[r²SCAN+D3(BJ)] Ga2S2Te (#166): density of states within about 0.2 eV of the Fermi level = 0.216 states/eV per atom
[r²SCAN+SOC] HfZr2In (#123): density of states within about 0.2 eV of the Fermi level = 0.806 states/eV per atom
[DFT-r2SCAN] Lu5SbBi4 (#87), at the lattice parameters of Y5SbBi4: density of states within about 0.2 eV of the Fermi level = 0.107 states/eV per atom
[DFT-r2SCAN] NbV2C2 (#166), at the lattice parameters of HfV2C2: density of states within about 0.2 eV of the Fermi level = 0.536 states/eV per atom
[GAM] CaTcF6 (#148) (remark: doubtful: the average over energy may be far from the value at the Fermi level itself, and can even change the other way): density of states within about 0.2 eV of the Fermi level = 1.948 states/eV per atom
[DFT (LDA)] SrMgAl4 (#191): density of states within about 0.2 eV of the Fermi level = 0.496 states/eV per atom
[r²SCAN+SOC] MnNi3 (#194): density of states within about 0.2 eV of the Fermi level = 0.719 states/eV per atom, largest spin moment on one atom = 3.563 μB, largest orbital moment on one atom, in size = 0.035 μB; vs experimental value: MnNi3 (Pm-3m): ordered moment 3.5 μB (for Mn, roughly)
[OFR2] TaIr2 (#227): density of states within about 0.2 eV of the Fermi level = 1.200 states/eV per atom
[BLYP] CoNiSi2 (P21) (remark: doubtful: the average over energy may be far from the value at the Fermi level itself, and can even change the other way): density of states within about 0.2 eV of the Fermi level = 0.402 states/eV per atom
[DFT-r2SCAN] Co2Pt2Ni (#44), -2.25% (001) biaxial strain, out-of-plane dimension fixed: density of states within about 0.2 eV of the Fermi level = 0.873 states/eV per atom, spin polarisation near the Fermi level = -66.76 %, largest spin moment on one atom = 1.980 μB
[DFT (LDA)] BiGe6As (#160) (remark: doubtful): density of states within about 0.2 eV of the Fermi level = 0.498 states/eV per atom
[DFT-HSE06] Au5Zn4Ge (#123), pressurized to 16 GPa: density of states within about 0.2 eV of the Fermi level = 0.184 states/eV per atom
[MVS] Mg2Sc2Ti (I4/mmm), +0.75% shear strain between [001] and [110]: density of states within about 0.2 eV of the Fermi level = 0.599 states/eV per atom
[DFT-r2SCAN] HfNiGe2 (#31), (100) plane strained biaxially by -3%: density of states within about 0.2 eV of the Fermi level = 0.368 states/eV per atom, energy relative to the unstrained cell = 18.03 meV/atom, mean in-plane stress, positive in tension = -5.830 GPa
[DFT-PBEsol] manganese aluminum boride MAB phase (#65), (001) plane strained biaxially by -1.2%: density of states within about 0.2 eV of the Fermi level = 0.550 states/eV per atom, spin polarisation near the Fermi level = 23.97 %, largest spin moment on one atom = 0.340 μB, energy relative to the unstrained cell = 4.645 meV/atom, mean in-plane stress, positive in tension = -7.088 GPa; vs experimental value: unstrained Mn2AlB2 (Cmmm): ordered moment 0.71 μB (for Mn, 1.6 K, neutron powder diffraction)
[DFT-PBEsol] WC2 (#166): density of states within about 0.2 eV of the Fermi level = 0.258 states/eV per atom, mean Fermi velocity = 9.513 10⁵ m/s, shear modulus (Hill average) = 99.58 GPa, Young's modulus (Hill average) = 276.0 GPa, elastic constant C11 = 754.5 GPa, elastic constant C12 = 155.0 GPa
[HSE06+D3(BJ)] ZrSnSe2Te2 (#10), at the lattice parameters of TiSnSe2Te2: density of states within about 0.2 eV of the Fermi level = 0.236 states/eV per atom
[DFT-PBEsol] FeIr3 (#194), at the lattice parameters of MoIr3 (remark: doubtful): density of states within about 0.2 eV of the Fermi level = 1.223 states/eV per atom
[AM05] MoPd3 (R-3m): density of states within about 0.2 eV of the Fermi level = 1.046 states/eV per atom, mean Fermi velocity = 3.764 10⁵ m/s
[DFT-PBEsol] Rh5Mn (#164): density of states within about 0.2 eV of the Fermi level = 1.256 states/eV per atom, spin polarisation near the Fermi level = 3.16 %, largest spin moment on one atom = 1.213 μB
[DFT (LDA)] TiWMn4 (#216): density of states within about 0.2 eV of the Fermi level = 1.622 states/eV per atom
[r²SCAN+D3(BJ)] 1T-titanium disulfide, shear strain of +4.5% between the [1-100] and [11-20] directions: density of states within about 0.2 eV of the Fermi level = 0.073 states/eV per atom, energy relative to the unstrained cell = 7.592 meV/atom, shear stress = 2.812 GPa
[DFT-r2SCAN] Pd3Au (#65): density of states within about 0.2 eV of the Fermi level = 1.418 states/eV per atom, mean Fermi velocity = 2.760 10⁵ m/s
[DFT-HSE06] Sn3Sb (I-42d): density of states within about 0.2 eV of the Fermi level = 0.482 states/eV per atom
[AM05] Sc4BiSe3 (I4/mmm): density of states within about 0.2 eV of the Fermi level = 0.533 states/eV per atom
[DFT-r2SCAN] MoMnFeAl (#216): density of states within about 0.2 eV of the Fermi level = 0.293 states/eV per atom, mean Fermi velocity = 2.099 10⁵ m/s, shear modulus (Hill average) = 141.1 GPa, Young's modulus (Hill average) = 355.4 GPa, elastic constant C11 = 428.4 GPa, elastic constant C12 = 154.3 GPa
[LDA+SOC] NbPd5Si (#123): density of states within about 0.2 eV of the Fermi level = 0.854 states/eV per atom
[DFT-PBEsol] LaFeSi (P4/nmm): density of states within about 0.2 eV of the Fermi level = 0.907 states/eV per atom
[MS-B86bl] Ti3Sn (#59): density of states within about 0.2 eV of the Fermi level = 1.082 states/eV per atom
[SCAN] HfZr2N (#71): density of states within about 0.2 eV of the Fermi level = 0.521 states/eV per atom, mean Fermi velocity = 3.870 10⁵ m/s
[DFT-PBEsol] Mn2OsSi (F-43m): density of states within about 0.2 eV of the Fermi level = 0.339 states/eV per atom, mean Fermi velocity = 2.432 10⁵ m/s, spin polarisation near the Fermi level = 61.95 %, largest spin moment on one atom = 2.352 μB, shear modulus (Hill average) = 135.5 GPa, Young's modulus (Hill average) = 348.7 GPa
[DFT-PBEsol] sodium hexafluoroiridate(IV) (#162), pressurized to 5 GPa: density of states within about 0.2 eV of the Fermi level = 0.817 states/eV per atom, spin polarisation near the Fermi level = -99.07 %, largest spin moment on one atom = 0.481 μB